| formula | symmetry | case | method | volume [Å³/atom] | experimental value |
|---|---|---|---|---|---|
| 4H-SiC | P63mc | (0001) plane strained biaxially by +1.2% | non-SCC DFTB (tight binding) | 10.8 | unstrained SiC (24-layer polytype, R3m): volume 10.37 Å³/atom (diffraction) |
| Fe-Co-Pd compound Fe2CoPd5 | P4/mmm | - | EAM (force field) | 13.7 | - |
| yavapaiite-type BaGeP2O8 | - | - | DFT (PBEsol) | 13.1 | volume 12.95 Å³/atom (293 K, diffraction) |
| Cu2InGaSe4 (copper indium gallium selenide) | I-4 | - | DFT (PBEsol) | 22.9 | - |